Calculations on wurtzite AlN (space group P6_3mc) with r²SCAN yield a V/N of 10 Å³/atom. As measured, it has a volume of 10.43 Å³/atom (diffraction).

Calculations on ZrAs (space group Fm-3m) (+1.5% biaxial strain in the (001) plane, other dimensions held) with PBEsol yield a calculated energy gap of 0.0 eV. In the lab, unstrained ZrAs (P63/mmc) shows a band gap of 0 eV (metallic, no gap).

Calculations on orthorhombic Au4AgIn2Sn (space group Pmm2) (uniaxial strain ε = -1.5% along [100]) with r²SCAN yield a density of electronic states g(E) within roughly 0.2 eV on either side of the Fermi level of 0.316 states/eV per atom, a ΔE vs. the undeformed cell of 0.607 meV per atom and a longitudinal stress in uniaxial tension (+) or compression (−) of -0.495 GPa.

With PBE, we obtain for trigonal CoAg2Al3 (space group P3m1) (uniaxial strain ε = -3% along [1-100]) a V/N of 15 Å³/atom.

With PW91, we obtain for tetragonal SrAu2O4 (space group I4_1/a) a V/N of 14 Å³/atom. As measured, it has a volume of 13.88 Å³/atom (diffraction).

Calculations on tetragonal VCr2O6 (space group P4_2/mnm) with r²SCAN yield a highest spin magnetic moment among all atomic sites of 2.530 Bohr magnetons.

Calculations on VGeO4 (space group I41md) with PET-OMat-S (machine-learned potential) yield a lowest ω_opt(Γ) (< 0 if imaginary) of 160.7 cm^-1.

With GFN1-xTB (tight binding), we obtain for tetragonal ordered Ga0.5Al0.5P (space group P-4m2) (uniaxial strain ε = +1.6% along [100]) a ΔE vs. the undeformed cell of 1.734 meV per atom and a longitudinal stress in uniaxial tension (+) or compression (−) of 1.566 GPa.

With PBEsol, we obtain for rhombohedral MnS (space group R-3m) (biaxially strained by +2.4% in the (0001) plane) a lattice parameter a of 3.665 angstrom, a c of 8.460 angstrom, a crystallographic density Dx of 4.404 g/cc, a mean nearest-neighbour distance of 2.543 angstrom, a shortest S–X distance (X in the first shell) of 2.543 angstrom and a maximum first-shell S–neighbour separation r_max of 2.543 angstrom. When unstrained MnS (rock salt, Fm-3m) is measured, the density is 4.0546 g/cm³ (298 K, X-ray density).

Calculations on monoclinic ScAlO3 (space group C2/m) with PBE (remark: doubtful) yield an effective mass of electrons of 1.44 m_e.

Calculations on trigonal SnSi5 (space group P3m1) (sheared by +1.2% between the [0001] and [11-20] axes) with HSE06 yield a calculated smallest direct gap of 1.040 eV.

With PBE, we obtain for KBiHf2O6 (space group P4/mmm) (remark: doubtful: it includes the strain energy of another functional's geometry) a ΔHf of -2.6 eV/atom.

With r2SCANh, we obtain for tetragonal ordered Ba0.5Ca0.5TiO3 (space group P4/mmm) (uniaxial strain ε = -1% along [001]) a calculated energy gap of 3.1 eV.

With PET-OMAD-S (machine-learned potential), we obtain for orthorhombic Nb3VCN3 (space group Pmm2) (uniaxial strain ε = -1% along [010]) a V/N of 10 Å³/atom.

Calculations on Ba4PbSn5O15 (space group P4/mmm) with LAK yield an effective mass of electrons of 0.25 m_e.

Calculations on orthorhombic Ag2PbGeTe4 (space group Ama2) ((001) biaxial strain, ε∥ = -2.4%, ε⊥ = 0) with optB88-vdW yield a calculated smallest direct gap of 0.552 eV.